First-principles data

compound; symmetry; method; volume per atom [Å^3/atom]; experiment
Zr3GeO8; I-42m; PET-OMat-S (machine-learned potential); 11.2; volume = 10.91 Å³/atom (diffraction)
HgS2; Pa-3; PBE; 23.3; -